Computed values

GeSi2N4 in P21/m
functional: PBE+D3(BJ)
theoretical minimum direct energy gap: 3.861 eV

Sb₂S₃ in R3̄m, 2D sheet, 2L
functional: HSEsol
theoretical energy band gap: 0.80 eV
observed: bulk Sb2S3 (stibnite, Pnma): band gap 1.72 eV

InGaAl₂S₆ in Cm
functional: DFT-r2SCAN
theoretical energy band gap: 1.95 eV

(010)-oriented ordered Sn₀.₅Ge₀.₅O₂ surface in Cmmm, t_film = 6.6 Å
functional: DFT-PBEsol
specific surface energy: 0.97 J m-2

ScGaN2 in P3m1, (11-20) surface, 6.7 Å film
functional: DFT (LDA)
ionisation energy: 4.77 eV

marcasite-type OsP₂
functional: AM05
remark: doubtful: it includes the strain energy of another functional's geometry
ΔHf: -0.56 eV/atom
observed: formation enthalpy -31.5 kcal/mol (298 K)

(110)-oriented gamma-CuBr surface in F4̄3m, t_film = 4.0 Å
functional: DFT-PBE
theoretical minimum direct energy gap: 1.406 eV
observed: bulk CuBr (F-43m): band gap 3.07 eV (1.6 K)

(001)-oriented FeTaO₄ surface in P2₁/c, t_film = 7.6 Å
functional: DFT-r2SCAN
remark: not the ground state
ionisation energy: 6.15 eV